Formula	Space group	Case	Theory	Result	experiment
Cd5MgSTe5	P3m1	-	PET-OMat-S (machine-learned potential)	elastic constant C44 11.48 GPa; Poisson's ratio (Hill average) 0.339; longitudinal speed of sound in a polycrystal 3.262 km/s; transverse speed of sound in a polycrystal 1.608 km/s; elastic Debye temperature 165.5 K	-
InGa4As5	R3m	-	GFN1-xTB (tight binding)	elastic constant C44 22.22 GPa; Poisson's ratio (Hill average) 0.305; Vickers hardness (empirical estimate) 3.936 GPa; longitudinal speed of sound in a polycrystal 4.202 km/s; transverse speed of sound in a polycrystal 2.226 km/s; elastic Debye temperature 255.9 K	-
Fr2WOCl5	I4mm	-	PBEsol	elastic constant C44 7.06 GPa; Poisson's ratio (Hill average) 0.284; longitudinal speed of sound in a polycrystal 1.927 km/s; transverse speed of sound in a polycrystal 1.059 km/s; elastic Debye temperature 113.1 K	-
GeBiSe3	R-3	-	PET-OMat-S+D3(BJ) (machine-learned potential)	elastic constant C44 11.44 GPa; Poisson's ratio (Hill average) 0.290	-
LaSbO4 (lanthanum orthoantimonate)	I41/a	-	SevenNet-l3i5 (machine-learned potential)	elastic constant C44 26.51 GPa; Poisson's ratio (Hill average) 0.399; longitudinal speed of sound in a polycrystal 4.855 km/s; transverse speed of sound in a polycrystal 1.990 km/s; elastic Debye temperature 274.4 K	-
WRu3Al2	P4/mmm	-	PET-OMat-S (machine-learned potential)	elastic constant C44 119.6 GPa; Poisson's ratio (Hill average) 0.302; longitudinal speed of sound in a polycrystal 5.766 km/s; transverse speed of sound in a polycrystal 3.072 km/s; elastic Debye temperature 423.2 K	-
CaNiAg4	P-6m2	-	SevenNet-0 (machine-learned potential)	elastic constant C44 19.86 GPa; Poisson's ratio (Hill average) 0.364; longitudinal speed of sound in a polycrystal 3.845 km/s; transverse speed of sound in a polycrystal 1.778 km/s; elastic Debye temperature 219.3 K	-
Cs2RuO2Cl4	I4/mmm	-	MACE-MPA-0 (machine-learned potential)	elastic constant C44 5.14 GPa; Poisson's ratio (Hill average) 0.298; longitudinal speed of sound in a polycrystal 2.472 km/s; transverse speed of sound in a polycrystal 1.326 km/s; elastic Debye temperature 137.0 K	-
PtInSi	F-43m	-	SG4	elastic constant C44 14.34 GPa; Poisson's ratio (Hill average) 0.436; longitudinal speed of sound in a polycrystal 3.965 km/s; transverse speed of sound in a polycrystal 1.337 km/s; elastic Debye temperature 170.1 K	-
AuNiSb2	P-3m1	-	SevenNet-0 (machine-learned potential)	elastic constant C44 17.29 GPa; Poisson's ratio (Hill average) 0.404; longitudinal speed of sound in a polycrystal 3.399 km/s; transverse speed of sound in a polycrystal 1.367 km/s; elastic Debye temperature 167.0 K	-
HfZrVN2	R3m	-	PET-OMAD-S (machine-learned potential)	elastic constant C44 94.25 GPa; Poisson's ratio (Hill average) 0.293; longitudinal speed of sound in a polycrystal 6.105 km/s; transverse speed of sound in a polycrystal 3.304 km/s; elastic Debye temperature 474.5 K	-
PtAl4Si	P4/mmm	-	PET-OMat-S (machine-learned potential)	elastic constant C44 52.44 GPa; Poisson's ratio (Hill average) 0.320; longitudinal speed of sound in a polycrystal 5.222 km/s; transverse speed of sound in a polycrystal 2.689 km/s; elastic Debye temperature 344.2 K	-
Sr2Rh2GeSi	P4mm	-	PET-OMat-S (machine-learned potential)	elastic constant C44 34.27 GPa; Poisson's ratio (Hill average) 0.221; longitudinal speed of sound in a polycrystal 4.400 km/s; transverse speed of sound in a polycrystal 2.635 km/s; elastic Debye temperature 297.1 K	-
Al3P2As	P3m1	-	PET-OMAD-S (machine-learned potential)	elastic constant C44 34.94 GPa; Poisson's ratio (Hill average) 0.281; Vickers hardness (empirical estimate) 6.043 GPa; longitudinal speed of sound in a polycrystal 6.801 km/s; transverse speed of sound in a polycrystal 3.755 km/s; elastic Debye temperature 449.8 K	-
Y2Pt3RhAl2	P3m1	-	PET-OMat-S (machine-learned potential)	elastic constant C44 45.23 GPa; Poisson's ratio (Hill average) 0.331; longitudinal speed of sound in a polycrystal 4.231 km/s; transverse speed of sound in a polycrystal 2.127 km/s; elastic Debye temperature 267.2 K	-
CrAs2 (chromium diarsenide)	P-6m2	-	WC	elastic constant C44 58.12 GPa; Poisson's ratio (Hill average) 0.297; longitudinal speed of sound in a polycrystal 5.195 km/s; transverse speed of sound in a polycrystal 2.792 km/s; elastic Debye temperature 361.9 K	-
K5AuBi2	R-3m	-	MACE-MPA-0+D3(BJ) (machine-learned potential)	elastic constant C44 2.86 GPa; Poisson's ratio (Hill average) 0.345	-
ScHfZr2N	P4/mmm	-	PET-MAD-S 1.6 (machine-learned potential)	elastic constant C44 63.78 GPa; Poisson's ratio (Hill average) 0.273; longitudinal speed of sound in a polycrystal 4.960 km/s; transverse speed of sound in a polycrystal 2.772 km/s; elastic Debye temperature 345.7 K	-
β-tellurium trioxide	-	under an applied pressure of 2 GPa	r2SCAN	elastic constant C44 191.2 GPa; Poisson's ratio (Hill average) 0.134; longitudinal speed of sound in a polycrystal 6.624 km/s; transverse speed of sound in a polycrystal 4.308 km/s; elastic Debye temperature 627.2 K	-
Sn3Ge3Si2	P3m1	-	MACE-MPA-0 (machine-learned potential)	elastic constant C44 19.82 GPa; Poisson's ratio (Hill average) 0.324; Vickers hardness (empirical estimate) 3.506 GPa; longitudinal speed of sound in a polycrystal 4.267 km/s; transverse speed of sound in a polycrystal 2.178 km/s; elastic Debye temperature 243.0 K	-
NaInI4	I-4	-	MACE-MPA-0 (machine-learned potential)	elastic constant C44 3.11 GPa; Poisson's ratio (Hill average) 0.295; longitudinal speed of sound in a polycrystal 1.512 km/s; transverse speed of sound in a polycrystal 0.816 km/s; elastic Debye temperature 72.26 K	-
NbVW	I4mm	-	SevenNet-l3i5 (machine-learned potential)	elastic constant C44 31.21 GPa; Poisson's ratio (Hill average) 0.422; longitudinal speed of sound in a polycrystal 4.747 km/s; transverse speed of sound in a polycrystal 1.740 km/s; elastic Debye temperature 234.4 K	-
In2GaAsSb2	P3m1	-	PBEsol	elastic constant C44 21.85 GPa; Poisson's ratio (Hill average) 0.288; Vickers hardness (empirical estimate) 3.642 GPa; longitudinal speed of sound in a polycrystal 3.799 km/s; transverse speed of sound in a polycrystal 2.072 km/s; elastic Debye temperature 220.4 K	-
In3Al2As3Bi2	R3m	-	PET-OMat-S+D3(BJ) (machine-learned potential)	elastic constant C44 19.12 GPa; Poisson's ratio (Hill average) 0.312; longitudinal speed of sound in a polycrystal 3.593 km/s; transverse speed of sound in a polycrystal 1.878 km/s; elastic Debye temperature 201.7 K	-
KNbS3	R-3	-	MACE-MPA-0 (machine-learned potential)	elastic constant C44 4.18 GPa; Poisson's ratio (Hill average) 0.323; longitudinal speed of sound in a polycrystal 3.586 km/s; transverse speed of sound in a polycrystal 1.832 km/s; elastic Debye temperature 204.0 K	-
MnPd2Pt	P4/mmm	-	MACE-MPA-0 (machine-learned potential)	elastic constant C44 90.65 GPa; Poisson's ratio (Hill average) 0.327; longitudinal speed of sound in a polycrystal 4.485 km/s; transverse speed of sound in a polycrystal 2.274 km/s; elastic Debye temperature 305.8 K	-
Mn2CoAl	P4mm	-	MACE-MPA-0 (machine-learned potential)	elastic constant C44 134.8 GPa; Poisson's ratio (Hill average) 0.210; longitudinal speed of sound in a polycrystal 5.937 km/s; transverse speed of sound in a polycrystal 3.597 km/s; elastic Debye temperature 524.8 K	-
Ta3Pt4	I4/mmm	-	MACE-MPA-0 (machine-learned potential)	elastic constant C44 107.1 GPa; Poisson's ratio (Hill average) 0.361	-
Sr2CN2F2	P-3m1	-	PET-MAD-S 1.6 (machine-learned potential)	elastic constant C44 5.23 GPa; Poisson's ratio (Hill average) 0.401; longitudinal speed of sound in a polycrystal 4.982 km/s; transverse speed of sound in a polycrystal 2.025 km/s; elastic Debye temperature 266.2 K	-
YVO4 (yttrium orthovanadate)	I41/amd	-	r2SCAN	elastic constant C44 49.99 GPa; highest zone-centre vibration of the computed cell 915.1 cm⁻¹; Poisson's ratio (Hill average) 0.332; longitudinal speed of sound in a polycrystal 7.078 km/s; transverse speed of sound in a polycrystal 3.551 km/s; elastic Debye temperature 500.0 K	C44 = 48.2 GPa (zircon, 300 K, ultrasonic); YVO4 (I41/amd): Poisson's ratio = 0.33 (single crystal, Nd-doped)
MnOsAl	P4/nmm	-	MACE-MPA-0 (machine-learned potential)	elastic constant C44 144.8 GPa; Poisson's ratio (Hill average) 0.276; longitudinal speed of sound in a polycrystal 5.589 km/s; transverse speed of sound in a polycrystal 3.109 km/s; elastic Debye temperature 439.7 K	-
MgTiIrIn	F-43m	-	LDA	elastic constant C44 84.99 GPa; Poisson's ratio (Hill average) 0.371; longitudinal speed of sound in a polycrystal 4.688 km/s; transverse speed of sound in a polycrystal 2.125 km/s; elastic Debye temperature 283.9 K	-